crystal & symmetry & case & theory & calculated band gap [eV] & measured \\
\hline
Cu3PtZn & C2/c & - & HSE & 0.00 & - \\
Cs$_2$TiClBr$_5$ & I4mm, tetragonal & (100) face, 3.7 Å film & LDA & 1.73 & - \\
V$_4$Pd$_5$ & I4/mmm, tetragonal & - & HSE & 0.00 & - \\
V$_2$Co & I4/mcm, tetragonal & - & HSE & 0.00 & - \\
SnGe2Se2Te & Cmc21 & - & N12-SX & 1.08 & - \\
LaPdIn$_2$ & Cmcm, orthorhombic & (001) face, 18.7 Å film & HSE & 0.00 & - \\
NpSe$_3$ & P2$_1$/m, monoclinic & - & rVV10+SOC & 0.00 & - \\
Ga$_5$P$_2$Sb$_3$ & Imm2, orthorhombic & (100) face, 6.2 Å film & PBEsol+D3(BJ) & 0.21 & GaP0.40Sb0.60 (alloy, zinc blende, F-43m): band gap = 1.04 eV (film, 300 K, spectroscopic ellipsometry) \\
Mg$_2$RhAu & P4/mmm, tetragonal & (110) face, 9.1 Å film & HSE & 0.00 & - \\
CsNa$_2$F$_3$ & Immm, orthorhombic & (010) face, 4.6 Å film & HSE & 6.94 & - \\
CdInPS & R3m & (11-20) surface, 8.3 Å film & HSE & 2.35 & - \\
Pb$_5$S$_3$SeTe & Imm2, orthorhombic & (100) face, 6.4 Å film & LDA & 0.00 & - \\
Ta$_5$Ru$_6$Pt & Immm, orthorhombic & - & optPBE-vdW & 0.00 & - \\
Al5P3As2 & C2 & (100) surface, 4.4 Å film & HSE & 0.00 & - \\
Nb$_2$IrPd & P4/mmm, tetragonal & - & v2-sregTM & 0.00 & - \\
InGa2P3 & C2 & - & HSE & 2.14 & - \\
CaCu$_4$Zn$_4$ & - & (101) surface slab, about 11 Å thick (on the ordered crystal's own axes), with Li for the outermost Cu & HSE & 0.00 & - \\
K2SnBr4 & C2/m & (100) surface, 12.4 Å film & GW (G0W0@r2SCAN) & 5.13 & - \\
BeMg$_3$S$_4$ & I-42m, tetragonal & - & GW (G0W0@HSE06) & 5.32 & - \\
KGeH$_3$ & P2$_1$/m, monoclinic & - & DD-RSH-CAM & 4.20 & - \\
Rh$_2$Pd & P-3m1, trigonal & (0001) face, 6.6 Å film & GGA-PBEsol & 0.00 & - \\
C49-TiSi$_2$ & - & (110) face, 10.2 Å film & GGA-PBEsol & 0.00 & bulk TiSi2 (C49, Cmcm): band gap = 0 eV (metallic, no gap) \\
ScHfZn$_2$ & P4/mmm, tetragonal & (110) face, 6.9 Å film & HSE & 0.00 & - \\
CuAgGaAlTe4 & C2 & - & HSE & 0.97 & - \\